First-principles data

Calculations on the (110) facet of CuNiYMg (F4̄3m) (d_slab = 9.2 Å) with DFT (r2SCAN) yield a computed band-gap energy of 0.00 eV. With r2SCAN+rVV10, we obtain for the (110) facet of MnNb₄Ta₃ (P4/mmm) (d_slab = 11.3 Å) a computed band-gap energy of 0.00 eV. Calculations on the (0001) surface of Ru3Ir (P63/mmc) (8.6 Å film) with DFT-PBEsol yield a computed band-gap energy of 0.00 eV. With HSE06+D3(BJ), we obtain for Nb2CSe2 (P-3m1) a computed band-gap energy of 0.00 eV. Calculations on Ni₃MnSe₄ (P4̄3m) with DFT (r2SCAN) yield a computed band-gap energy of 0.00 eV. Calculations on YKSiSe₃S (P2₁) with hybrid DFT (HSE06) yield a computed band-gap energy of 3.41 eV. With DFT (LDA), we obtain for an ultrathin sheet of TiTe₂ (P6₃mc) (3 ML) a computed band-gap energy of 0.00 eV. When bulk TiTe2 (P-3m1) is measured, the band gap is 0 eV (metallic, no gap). Calculations on Pd₃MoHf₄ (P4/mmm) with DFT (r2SCAN) yield a computed band-gap energy of 0.00 eV. With DFT-PBEsol, we obtain for the (0001) facet of NiMgO₃ (R3̄) (d_slab = 9.0 Å) a computed band-gap energy of 1.22 eV. With DSH, we obtain for Mg3ZnSe3Te (Pm) a computed band-gap energy of 3.38 eV. Calculations on the (110) surface of Ti8C3N2 (C2/m) (10.2 Å film) with DFT (r2SCAN) yield a computed band-gap energy of 0.00 eV. Calculations on the (010) facet of NiPt₂Y₃ (P2₁/m) (d_slab = 8.7 Å) with hybrid DFT (HSE06) yield a computed band-gap energy of 0.00 eV. Calculations on Ga₃NPAs (Imm2) with hybrid DFT (HSE06) yield a computed band-gap energy of 0.58 eV. Calculations on a sheet of WSnS4 (Pmmn) (2 layers) with r2SCAN+rVV10 yield a computed band-gap energy of 0.00 eV. Calculations on AlIn2GaP3Sb (Pm) with DFT (LDA) yield a computed band-gap energy of 0.41 eV. Calculations on the (001) surface of TaGe (P213) (12.7 Å film) with hybrid DFT (HSE06) yield a computed band-gap energy of 0.00 eV. Calculations on GaIn₃Se₄ (Cm) with r2SCAN+rVV10 yield a computed band-gap energy of 0.85 eV. With hybrid DFT (HSE06), we obtain for the (112̄0) facet of Pd₂HfP₂ (P3̄m1) (d_slab = 7.8 Å) a computed band-gap energy of 0.00 eV. With DFT-PBEsol, we obtain for Co₂CrMnGe₂ (C2/m) a computed band-gap energy of 0.00 eV. Calculations on GaV₅Ge₂ (I4/mcm) with hybrid DFT (HSE06) yield a computed band-gap energy of 0.00 eV. Calculations on the (100) facet of Rh₃W (Pmmn) (d_slab = 6.5 Å) with HISS yield a computed band-gap energy of 0.00 eV. With DFT-PBEsol, we obtain for the (110) facet of AlIr₂W (P4/mmm) (d_slab = 10.0 Å) a computed band-gap energy of 0.00 eV. Calculations on the (100) facet of Bi₄Ni (P4/nbm) (d_slab = 6.5 Å) with HISS+SOC yield a computed band-gap energy of 0.00 eV. Calculations on the (001) facet of Sn₂Co₄YGe₄ (I4̄2m) (d_slab = 8.3 Å) with hybrid DFT (HSE06) yield a computed band-gap energy of 0.00 eV.